First-principles data

ordered LaP₀.₅Sb₀.₅ in R3̄m / HISS / volume: 31.2 Å³ per atom
ordered Sn₀.₂Ge₀.₄Si₀.₄ in Imm2 / LDA / volume: 22.9 Å³ per atom
GaAl₂BN₄ in I4̄ / r2SCAN / volume: 9.4 Å³ per atom
akimotoite (MgSiO₃) / SOGGA / volume: 8.8 Å³ per atom [expt.: volume 8.75 Å³/atom (diffraction)]
K₂CaZnF₆ in Fm3̄m / PBEsol / volume: 15.1 Å³ per atom
ScAlRu₂ in Fm3̄m / LDA / volume: 14.2 Å³ per atom
NbVMo₂ in Imm2 / r2SCAN / volume: 15.6 Å³ per atom
Sc₃Se₂S₂ in C2/m, +3% biaxial strain in the (001) plane / HSE06 / volume: 22.1 Å³ per atom
ordered Na₀.₅Li₀.₅O in P6̄m2 / TPSS / volume: 10.9 Å³ per atom
PbTe in P6₃/mmc / HSE06 / volume: 35.2 Å³ per atom [expt.: PbTe (Fm-3m): volume 33.90 Å³/atom (diffraction)]
IrRh7 in Fm-3m / optB86b-vdW / volume: 13.8 Å³ per atom
TaFe2In in Fm-3m / MACE-MPA-0 (machine-learned potential) / volume: 14.8 Å³ per atom
Sn4S5 in I4/m, +1.2% biaxial strain in the (110) plane / r2SCAN+D3(BJ) / volume: 24.4 Å³ per atom
InGa7Se6S2 in P3m1, +2% uniaxial strain along [11-20] / rVV10 / volume: 25.6 Å³ per atom
Mg₄PtAgGe₂ in P6̄m2 / r2SCAN / volume: 18.5 Å³ per atom
LuSeO₃F in P2₁/m / PBEsol / volume: 15.8 Å³ per atom
Hf2NbAlC4 in Pmmm / PBEsol / volume: 11.4 Å³ per atom
GaAl₃P₂As₂ in Amm2, at 4 GPa / TM / volume: 20.4 Å³ per atom
Au₃Zn in P6̄m2 / r2SCAN / volume: 16.8 Å³ per atom [expt.: Au3Zn (Cmce): volume 16.26 Å³/atom (diffraction)]
ordered Ge₀.₃₇₅Si₀.₆₂₅ in P4̄m2, +2.4% biaxial strain in the (110) plane / rev-vdW-DF2 / volume: 22.1 Å³ per atom
TaPd in P4/nmm / LAK / volume: 17.2 Å³ per atom
MnCoIrSn in Pmmm / LDA / volume: 13.8 Å³ per atom
In₃Te₂ in C2/m / LDA / volume: 29.0 Å³ per atom
In₂Ga₂Sb₃As in P4mm / PET-OMAD-S (machine-learned potential) / volume: 24.4 Å³ per atom
Nb₂CSb MAX phase in P6₃/mmc / OFR2 / volume: 15.7 Å³ per atom
B3 MgSe / vdW-DF-C09 / volume: 26.7 Å³ per atom
Zr₂Sn₂PtS₁₀ in P3̄m1, at 1 GPa / r2SCAN+D3(BJ) / volume: 21.3 Å³ per atom
BaAsF in Cmcm, -1% biaxial strain in the (001) plane / r2SCAN+SOC / volume: 23.6 Å³ per atom
Al2Ga2NAs3 in Cm / PET-OMAD-S (machine-learned potential) / volume: 19.2 Å³ per atom
ordered Mo₀.₅W₁.₅Ta in P2/m / PBEsol / volume: 16.2 Å³ per atom
In₂GeBi₂ in C2/m / HSE06 / volume: 27.5 Å³ per atom
NaLiZrSe₃ in C2/m / PBEsol / volume: 21.8 Å³ per atom